Computed values

| crystal | space group | method | atomic volume [Å³ per atom] | measured |
|---|---|---|---|---|
| defect stannite ZnIn2Se4 | - | WC | 26.4 | ZnIn2Se4 (I-4): volume 26.60 Å³/atom (diffraction) |
| Ag2AlBSe4 | I-4 | PBEsol | 21.3 | - |